Calculations on CaHgZnS3 in P3m1 with r²SCAN yield a volume of 25.3 Å³/atom.

With r2SCAN-L, we obtain for NbNiRhAl3 in I4/mmm a volume of 14.0 Å³/atom.

With r²SCAN, we obtain for Si4C3Ge in I-42m a volume of 12.5 Å³/atom.

Calculations on CaAg2Ga4 in I4/mmm with PET-MAD-S 1.6 (machine-learned potential) yield a volume of 19.0 Å³/atom.

With PET-OMat-S (machine-learned potential), we obtain for AlBN2 in P-4m2 a volume of 8.2 Å³/atom.

With Stillinger-Weber (force field), we obtain for Cd2ZnSSe2 in P3m1 a volume of 25.0 Å³/atom.

Calculations on InBiO4 in P2/c with GGA-PBEsol yield a volume of 13.1 Å³/atom.

Calculations on AlBP2 in Pmn2_1 (uniaxially strained by +1.6% along [001]) with MACE-MPA-0 (machine-learned potential) yield a volume of 15.9 Å³/atom.

Calculations on CrTiSiC3 in P3m1 with vdW-DF2 yield a volume of 12.2 Å³/atom.

Calculations on LaRuCoB2 in I-4m2 with r²SCAN yield a volume of 14.6 Å³/atom.

With GGA-PBEsol, we obtain for GeSiO4 in Cmmm (at 8 GPa) a volume of 8.4 Å³/atom.

Calculations on KNaIn2IBr3 in Pm with HSE yield a volume of 36.7 Å³/atom.

Calculations on In2Al3P2As3 in R3m with GFN1-xTB (tight binding) yield a volume of 23.4 Å³/atom.

Calculations on L12 Ni3Pd with HSE yield a volume of 12.8 Å³/atom.

With r²SCAN, we obtain for Sc2SbAsO6 in R3m a volume of 14.7 Å³/atom.

With OFR2, we obtain for Ag2In2TeSe3 in C2 a volume of 28.7 Å³/atom.

In the lab, HgS (F-43m) shows a volume of 25.05 Å³/atom (diffraction). Calculations on zinc-blende mercury sulfide with PBEsol+D3 yield a volume of 24.0 Å³/atom.

With PET-OMat-S (machine-learned potential), we obtain for Mn6Se4TeS in Cm a volume of 26.3 Å³/atom.

Calculations on CaZrN2 in R-3m with GGA-PBEsol yield a volume of 13.0 Å³/atom.

With r2SCAN+SOC, we obtain for Ca2Cu2AsSb in P-6m2 a volume of 21.6 Å³/atom.

With r²SCAN, we obtain for CeAg2Cd in Fm-3m (remark: doubtful) a volume of 22.7 Å³/atom.

Calculations on Nb4Si3GeTe4 in I-42m with r2SCAN+D3(BJ) yield a volume of 21.0 Å³/atom.

Calculations on Mg2ZnNi in P4/mmm with rMS-RPBEl yield a volume of 15.9 Å³/atom.

With r2SCAN+rVV10, we obtain for Li2Pd3O4 in Immm a volume of 10.9 Å³/atom.